Computed values

With DFT-HSE06, we obtain for a chemically disordered alloy of MgGe₀.₅Ti₀.₅O₃ (space group R3̄, No. 148) a theoretical band gap with spin-orbit coupling of 5.29 eV.

With DFT-HSE06, we obtain for a chemically disordered alloy of CuGaSe₀.₂₀₈Te₁.₇₉₂ (space group I4̄2d, No. 122) a theoretical band gap with spin-orbit coupling of 1.15 eV, a theoretical gap bowing of 0.96 eV and a bowing with spin-orbit coupling of 0.88 eV.

Calculations on a random alloy of Ge0.625Pb0.375Se (space group Pnma) with DFT-HSE06 yield a theoretical band gap with spin-orbit coupling of 1.28 eV and a theoretical least direct gap of 1.82 eV.

Calculations on monoclinic Br5 Fe1 I1 (space group C2/c, No. 15) with r²SCAN+U+rVV10 yield a theoretical band gap with spin-orbit coupling of 0.00 eV.

Calculations on a chemically disordered alloy of AgAlSe₁.₂₅S₀.₇₅ (space group I4̄2d, No. 122) with DFT-HSE06 yield a theoretical band gap with spin-orbit coupling of 2.53 eV and a theoretical gap bowing of 0.34 eV.

With DFT-HSE06, we obtain for a chemically disordered alloy of Cu₂CdSnTe₁.₅S₂.₅ (space group I4̄2m, No. 121) a theoretical band gap with spin-orbit coupling of 0.78 eV, a theoretical gap bowing of 0.51 eV and a bowing with spin-orbit coupling of 0.32 eV.

Calculations on a random alloy of SnSe0.625Te0.375 (space group Pnma) with DFT-HSE06 yield a theoretical band gap with spin-orbit coupling of 0.94 eV and a theoretical least direct gap of 1.37 eV.

With DFT-HSE06, we obtain for a chemically disordered alloy of GeS₁.₇₈₁Se₀.₂₁₉ (space group I4̄2d, No. 122) a theoretical band gap with spin-orbit coupling of 3.23 eV.

With DFT-HSE06, we obtain for a chemically disordered alloy of Cu₂Cd₀.₆₆₇Zn₀.₃₃₃GeSe₄ (space group I4̄2m, No. 121) a theoretical band gap with spin-orbit coupling of 0.79 eV and a theoretical gap bowing of -0.04 eV.

With DFT-HSE06, we obtain for a random alloy of Ca4BiSbO (space group I4/mmm) a theoretical band gap with spin-orbit coupling of 1.10 eV, a theoretical least direct gap of 1.78 eV, a theoretical gap bowing of 0.02 eV and a bowing with spin-orbit coupling of 0.15 eV.

Calculations on a chemically disordered alloy of As₂Te₂.₆₆₇Se₀.₃₃₃ (space group C2/m, No. 12) with DFT-HSE06 yield a theoretical band gap with spin-orbit coupling of 0.74 eV, a theoretical least direct gap of 0.90 eV and a theoretical gap bowing of 0.19 eV.

Calculations on a chemically disordered alloy of SrGaAl₃O₇ (space group C2/c, No. 15) with DFT-HSE06 yield a theoretical band gap with spin-orbit coupling of 5.19 eV and a theoretical gap bowing of 0.34 eV.

Calculations on a chemically disordered alloy of YLuO₃ (space group Ia3̄, No. 206) with DFT-HSE06 yield a theoretical band gap with spin-orbit coupling of 5.31 eV, a theoretical least direct gap of 5.51 eV, a theoretical gap bowing of 0.18 eV and a bowing with spin-orbit coupling of 0.47 eV.

Calculations on a chemically disordered alloy of Ca₀.₅₀₉Pb₀.₄₉₁S (space group Fm3̄m, No. 225) with DFT-HSE06 yield a theoretical band gap with spin-orbit coupling of 1.90 eV.

With DFT-HSE06, we obtain for a chemically disordered alloy of Ca₂Ga₀.₂₁₄Al₁.₇₈₆O₅ (space group Ima2, No. 46) a theoretical band gap with spin-orbit coupling of 5.17 eV and a theoretical gap bowing of -0.05 eV.

Calculations on a chemically disordered alloy of PtS₁.₂₅₇Se₀.₇₄₃ (space group P3̄m1, No. 164) with DFT-HSE06 yield a theoretical band gap with spin-orbit coupling of 0.86 eV and a theoretical least direct gap of 1.41 eV.

Calculations on a chemically disordered alloy of GaP₀.₀₆₇N₀.₉₃₃ (space group P6₃mc, No. 186) with DFT-HSE06 yield a theoretical band gap with spin-orbit coupling of 2.37 eV.

Calculations on a chemically disordered alloy of Sc₀.₂₅In₀.₇₅TaO₄ (space group P2/c, No. 13) with DFT-HSE06 yield a theoretical band gap with spin-orbit coupling of 5.36 eV, a theoretical least direct gap of 5.67 eV and a theoretical gap bowing of 0.72 eV.

Calculations on a chemically disordered alloy of Ti₀.₃₈₁Ge₀.₆₁₉O₂ (space group P4₂/mnm, No. 136) with DFT-HSE06 yield a theoretical band gap with spin-orbit coupling of 3.49 eV.

Calculations on a chemically disordered alloy of W₀.₁₁₁Mo₀.₈₈₉Se₂ (space group P6₃/mmc, No. 194) with DFT-HSE06 yield a theoretical band gap with spin-orbit coupling of 1.39 eV, a theoretical least direct gap of 1.83 eV and a theoretical gap bowing of 0.01 eV.

With DFT-HSE06, we obtain for a chemically disordered alloy of GeSe₀.₇₅S₀.₂₅ (space group Pnma, No. 62) a theoretical band gap with spin-orbit coupling of 1.41 eV and a theoretical gap bowing of 0.04 eV. As measured, GeS0.25Se0.75 (alloy, Pnma) has a band gap of 1.27 eV (nanostructure, diffuse reflectance).

With DFT-HSE06, we obtain for a random alloy of Sr2Mg0.25Ca0.75WO6 (space group I4/m) (remark: The cell didn't keep the structure that is given, since the atoms of one kind of site moved 0.35 Å together, so its values are those of a distorted form) a theoretical band gap with spin-orbit coupling of 4.58 eV and a theoretical least direct gap of 4.63 eV.

Calculations on triclinic Co1 O6 Os1 Sr2 (space group P1̄, No. 2) with r²SCAN+U yield a theoretical band gap with spin-orbit coupling of 0.06 eV.

Calculations on a chemically disordered alloy of Ca₂Ge₀.₆₂₅Si₀.₃₇₅O₄ (space group Pnma, No. 62) with DFT-HSE06 yield a theoretical band gap with spin-orbit coupling of 5.56 eV, a theoretical least direct gap of 5.77 eV and a theoretical gap bowing of 0.33 eV.